Calculated properties

GaPt(001) slab (P213), 7.5 Å thick film / DFT (PBE) / γ_surf: 0.97 J/m2
BN (P-6m2), sheet, 2 layers / HSE06@PBE (remark: doubtful) / electron affinity: 0.96 eV; vs observed: BN (cubic, F-43m): electron affinity -0.3 eV
Al3CuGd(100) slab (I4mm), 4.1 Å thick film / DFT (PBEsol) / magnetic moment per atom: 1.44 μB per atom
Al2As6GaIn3 (Pm) / DFT (PBEsol) (remark: doubtful: the gap is so narrow that the bands may be inverted) / CBM effective mass: 0.03 m0
molybdenum mononitride (MoN) (P31c), C replacing N (site 2 of 2), 1/16 substitution / r2SCAN meta-GGA / density of states N(E) averaged over approximately EF ± 0.4 eV: 0.384 states/eV per atom
β-MgCl2 (P-3m1), Ga substituting for Mg, 1 in 9 / PBE+D3(BJ) / a: 3.633 Å / unit-cell edge length c: 5.839 Å / ⟨d⟩ from the doped site to its 6 NNs: 2.592 Å / per-atom volume change ΔV/V0: 1.145 %
PbCdSSe (R3m), neutral Se vacancy, 28-atom cell / HSE06@PBE / calculated widest DOS gap near the Fermi level EF: 0.954 eV / calculated ε(lowest unoccupied) − ε(highest occupied): 0.954 eV
AuCo2Sn (P-6m2), Pd replacing Au, 25% Pd-doped / DFT-LDA / density of states N(E) averaged over approximately EF ± 0.4 eV: 1.163 states/eV per atom / electron spin polarization in an energy window around EF: -60.65 % / total spin moment per cell: 9.838 Bohr magnetons / largest atomic spin magnetic moment: 1.235 Bohr magnetons
ZrSn3Se8 (P-3m1), sheet, 2 layers / PET-OMat-S+D3(BJ) (machine-learned potential) / cleavage energy: 0.39 J/m2
Ge6NbTa2 (C222) / DFT-LDA (remark: doubtful: it includes the strain energy of another functional's geometry) / ΔH_mix relative to TaGe2 (P3212) and NbGe2 (P3212): -1.092 meV per atom
Ga4AlPAs4 (Imm2) / r2SCAN+D4 / directionally averaged hole effective mass (harmonic mean): 0.186 m0
ordered Ge0.5Si0.5C (R3m) / HSE06@PBE / calculated bandgap: 2.27 eV
HfN3NbZr(010) slab (Imm2), 6.7 Å thick film / DFT (PBEsol) / avg. NN distance rNN: 2.160 Å / film thickness (nucleus to nucleus): 4.693 Å / min. internuclear distance: 2.017 Å
antifluorite magnesium stannide (Fm-3m) / r2SCAN+SOC / density of states N(E) averaged over approximately EF ± 0.4 eV: 0.078 states/eV per atom
cubic zinc sulphide(110) slab, 9.5 Å thick film / PBE+D3(BJ) / ionisation energy: 6.05 eV; vs observed: ionisation energy 7.5 eV ((110) face, photoemission)
Li7O6Sb (R3), neutral Li self-interstitial, 28-atom simulation cell / DFT (PBEsol) (remark: doubtful) / total spin moment per cell: 0.439 Bohr magnetons / largest atomic spin magnetic moment: 0.112 Bohr magnetons